Formula  Space group  System  Method  Remark  Calculated band gap [eV]  experimental value
face-centered cubic argon  -  at 2 GPa  DFT-LDA  -  8.7  Ar (Fm-3m) at ambient pressure: band gap 14.2 eV (exciton series limit in absorption and reflection)
VNbCu2O6  R3  ε_[0001] = -1.5%, uniaxial  r2SCAN0  -  2.3  -
C4H6N2O4  P-1  at 1 GPa  DFT-LDA  -  3.0  -
Al7Cu6Pt  P2/m  -  HSE  -  0.0  -
ScCl3 (scandium(III) chloride)  P21/c  at 8 GPa  GW (G0W0 from r2SCAN)  -  4.8  -
Al2BaB2O7  Cmcm  -  GGA-PBEsol  -  5.1  Al2BaB2O7 (R32): optical gap 6.19 eV
Ni5B2  Cmmm  spins ferromagnetic  HSE  -  0.0  -
BaAl4O7  C2/c  +3.6% uniaxial strain along [001], other dimensions held  HSE  -  5.5  -
Ti6O  P-31c  biaxial ε∥ = +3.6%, (10-10) plane  GGA-PBEsol  -  0.0  -
TaMg3O4  Cmmm  in the Mg3VO4 lattice  revTPSS  doubtful: a missing or small moment may come from starting with too little spin, or none  0.0  -
NiCo6Ti5  Immm  at 4.5 GPa  DFT-LDA  -  0.0  -
Al2GaP3  Cc  ε_[100] = +2%, uniaxial  EV93  -  2.0  -
Fe2P2N3Br3  P1  -  TPSSh  doubtful  1.3  -
chalcopyrite copper gallium telluride  -  -  PBE0  -  1.9  band gap 1.23 eV (chalcopyrite)
BaBi2  P21/m  -  r2SCAN+SOC  -  0.0  -
Ga4Cu2VZr  P4mm  ε_[100] = +3%, uniaxial  HSE  -  0.0  -
PtFe2  P-3m1  at 10 GPa  PBEsol+DMFT  -  0.0  -
LiAs3O8  C2/m  -1.5% biaxial strain in the (001) plane  GW (G0W0 from HSE06)  -  4.8  -
WLaO4  Cmmm  -  HSE  -  0.0  -
MgC2 (magnesium acetylide)  P42/mnm  biaxial ε∥ = -1.5%, (100) plane  HSE  -  3.7  -
NbZrC  P-3m1  -  MN12-SX  -  0.0  -
Ga2SeSTe  Cc  [010]–[001] shear strain: +3%  HSE  -  2.7  -
Sn5Pt2  R-3m  -  r2SCAN+rVV10  -  0.0  -
AuNi2Mn2  P4/mbm  in the Ti2Ni2Au lattice  OFR2  -  0.0  -